First-principles data

When tetragonal ordered AlP0.25As0.5Sb0.25 (space group I-42m) is calculated with PET-OMAD-S (machine-learned potential), the lowest zone-center optical phonon frequency (negative if imaginary) is 83.92 1/cm.
We ran PET-OMAD-S (machine-learned potential) on trigonal SnSi2 (space group P3m1) and found that its volume per atom is 24.4 Å^3/atom.
When TiZr2O6 (space group I4/mmm) is calculated with PBEsol, the volume per atom is 10.3 Å^3/atom.
When TiWO5 (space group I4mm) is calculated with r2SCAN (remark: doubtful), the electron effective mass m* is 0.41 m0.
When tetragonal ordered Cd0.5Hg0.5S (space group P-4m2) is calculated with r2SCAN, the G_VRH is 15.76 GPa, the Young's modulus (Voigt–Reuss–Hill average) is 43.44 GPa, the C11 is 87.04 GPa, the C12 is 38.25 GPa and the C13 is 53.74 GPa.
In experiments on AlN (P63mc), the band gap is 6.2 eV (2H, direct). When wurtzite AlN (space group P63mc) is calculated with HSE06, the calculated band gap is 5.70 eV.
We ran PET-OMat-S (machine-learned potential) on monoclinic ordered Al0.25In0.75Sb (space group Cm) and found that its E_f is -0.11 eV atom⁻¹.
We ran PBE+D3(BJ) on a two-dimensional crystal of SnO and found that its electron affinity χ is 2.86 eV.
When CsCrAs2O7 (P21/c) is measured, the volume is 15.05 Å³/atom (293 K, diffraction). When triclinic CsCrAs2O7 (space group P-1) is calculated with PBE+U, the volume per atom is 16.1 Å^3/atom.
Experiment gives GaP (zincblende, F-43m) at ambient pressure an electron mass of 0.35 m_e. When GaP (P = 3 GPa) is calculated with LDA, the electron effective mass m* is 0.31 m0.
We ran MACE-MPA-0 (machine-learned potential) on monoclinic NbTiSi4 (space group C2/m) and found that its bulk modulus is 161 GPa.
We ran r2SCAN on hexagonal SnS2 (space group P63/mmc) (remark: doubtful: it includes the strain energy of another functional's geometry) and found that its total energy with respect to the P63mc structure is 322.9 meV/atom.